Calculated properties

In experiments on SrZnO2 (Pnma), the volume is 13.90 Å³/atom (diffraction). At the rigid-ion Morse (force field) level, orthorhombic strontium zincate (space group Cmcm, no. 63) shows a volume of 13.9 Å^3/atom.

In experiments on MnO (Fm-3m), the volume is 10.96 Å³/atom (diffraction). At the HISS level, cubic manganous oxide (space group F-43m, no. 216) shows a volume of 13.6 Å^3/atom.

At the DFT (PBEsol) level, SrLaAg2Sb2 (space group P-3m1) shows a volume of 26.7 Å^3/atom.

At the DFT (PBEsol) level, tetragonal TaTiRu4Rh2 (space group P4/mmm, no. 123) shows a volume of 14.0 Å^3/atom.

At the DFT (r2SCAN) level, InAlSe2 (space group C2/c) shows a volume of 27.4 Å^3/atom.

According to DFT (r2SCAN), tetragonal Ta3In (space group P4/mmm, no. 123) (uniaxial strain ε = +0.8% along [001]) has a volume of 18.8 Å^3/atom.

According to DFT (PBEsol), orthorhombic CsRbLi2Hg2S4 (space group Cmm2, no. 35) has a volume of 25.9 Å^3/atom.

According to OFR2, hexagonal calcium monophosphide (space group P-6m2, no. 187) has a volume of 23.6 Å^3/atom.

According to SevenNet-0 (machine-learned potential), hexagonal Mg3CuGa2Al3 (space group P-62m, no. 189) has a volume of 18.1 Å^3/atom.

According to PET-OMat-S (machine-learned potential), monoclinic Cd2Si2AsSb3 (space group C2, no. 5) has a volume of 29.6 Å^3/atom.

At the PET-OMat-S (machine-learned potential) level, orthorhombic Ta2NbTiN4 (space group Pmm2, no. 25) shows a volume of 10.7 Å^3/atom.

According to DFT (PBEsol), AlIn3P2AsSb (space group P1) (-1% uniaxial strain along [010]) has a volume of 26.6 Å^3/atom.